Simulation summary

formula; space group; case; method; remark; result; measured
AsOCl (arsenic oxychloride); P4/nmm; fixed SbOCl cell; RS-DDH; -; calculated lowest direct bandgap 2.559 eV; -
β-PbO; Pbcm; +1% biaxial strain in the (100) plane; r2SCAN+rVV10; -; calculated lowest direct bandgap 2.711 eV; unstrained PbO (P4/nmm): smallest direct gap 2.84 eV (300 K, optical absorption)
RbNa2SbSeS3; Cm; on the lattice of CsNa2SbSeS3; HSE06; -; calculated lowest direct bandgap 3.217 eV; -
YScAl2N4; P2/m; -; DD-RSH-CAM; -; calculated lowest direct bandgap 1.989 eV; -
rock-salt zinc oxide; -; +0.5% [001] uniaxial strain; HSE06; -; "calculated lowest direct bandgap 3.878 eV; strain energy 0.104 meV atom⁻¹; stress along the uniaxial loading direction (positive for tension) 0.685 GPa"; unstrained ZnO (P63mc): band gap 3.3 eV (298 K)
Ag2ZnSiS3Se; Cm; -; HLE16; -; calculated lowest direct bandgap 2.270 eV; -
Rb3NbSeTe3; R3m; -; LDA; -; calculated lowest direct bandgap 1.098 eV; -
FrK2I2Br; Cm; -; r2SCAN0; -; calculated lowest direct bandgap 5.578 eV; -
Pb2AlTaO6; Fm-3m; -3% biaxial strain in the (001) plane, other dimensions held; LDA; -; calculated lowest direct bandgap 2.370 eV; -
TiSi2C3; Pmm2; -; HLE17; -; calculated lowest direct bandgap 1.703 eV; -
ordered CdS0.25Se0.5Te0.25; P-4m2; 4 GPa; B1WC; -; calculated lowest direct bandgap 1.411 eV; -
ordered RbCuS0.5Se0.5; Amm2; fixed Cs2Cu2SSe cell; LDA+U; -; calculated lowest direct bandgap 1.724 eV; -
Cu2CaGeS2Te2; Fmm2; -; GW (G0W0@HSE06); -; calculated lowest direct bandgap 1.961 eV; -
SrCaTe2; R-3m; -; B3LYP; -; calculated lowest direct bandgap 3.850 eV; -
ZnTeO4; P2/c; fixed ZnWO4 cell; PBEsol; doubtful: two programs disagree under PBEsol; calculated lowest direct bandgap 1.080 eV; -
ordered Cd0.75Zn0.25Se0.25Te0.75; R3m; -0.75% biaxial strain parallel to (10-10); r²SCAN; -; calculated lowest direct bandgap 0.881 eV; -
TlAlPAs; Cc; -; rVV10; doubtful: the gap is so narrow that the bands may be crossed or inverted; calculated lowest direct bandgap 0.047 eV; -
Pb4SSe2Te; R3m; -; HSE06; -; calculated lowest direct bandgap 0.912 eV; -
SrZnCdF6; P312; -; r2SCAN+D4; -; calculated lowest direct bandgap 5.021 eV; -
CsB2NbO6; R-3m; -; evGW0@r2SCAN; -; calculated lowest direct bandgap 4.568 eV; -
ordered PbCdS1.5Te0.5; Pm; +1.5% [010] uniaxial strain; HSE06; -; "calculated lowest direct bandgap 2.158 eV; strain energy 1.148 meV atom⁻¹; stress along the uniaxial loading direction (positive for tension) 0.530 GPa"; -
BaSbO3; R-3; -0.75% biaxial strain in the (11-20) plane; HSE06; -; "calculated lowest direct bandgap 2.823 eV; strain energy 1.032 meV atom⁻¹; average in-plane normal stress (+ tensile, − compressive) -1.591 GPa"; unstrained BaSbO3 (breathing-distorted cubic perovskite, Fm-3m): smallest direct gap 2.54 eV (powder, 300 K, diffuse reflectance spectroscopy)
Zr2N2Se; P63/mmc; 8 GPa; HISS; -; calculated lowest direct bandgap 3.016 eV; -
kesterite Cu2ZnSnSe4; I-4; -1% uniaxial strain along [001]; HLE16; -; calculated lowest direct bandgap 0.577 eV; unstrained Cu2ZnSnSe4 (I-4): band gap 1.0 eV (direct)
BN (boron nitride); Fmm2; -; rVV10; -; calculated lowest direct bandgap 4.485 eV; BN (hexagonal (h-BN), P63/mmc): smallest direct gap 6.45 eV (film, doped, 300 K, photocurrent excitation spectroscopy)
BiSbTe3; P2/m; -; HSE06+D3(BJ); -; calculated lowest direct bandgap 0.377 eV; -
K2LiScI2Br4; I4/m; -1.5% biaxial strain parallel to (110); r2SCAN+rVV10; -; calculated lowest direct bandgap 3.201 eV; -
ordered K0.5Na0.5CuSe; P-3m1; -; HSE06; -; calculated lowest direct bandgap 1.303 eV; -
CdZn6S7; R3m; -; GAM; -; calculated lowest direct bandgap 2.152 eV; -
CuAlSn2O6; R3; at 16 GPa; HSEsol; doubtful; calculated lowest direct bandgap 1.518 eV; -
Ba3In2O6; I4/mmm; -; LDA; -; calculated lowest direct bandgap 1.434 eV; -
LaLuY2O6; Pm; +1% [100] uniaxial strain; DD-RSH-CAM; -; calculated lowest direct bandgap 6.738 eV; -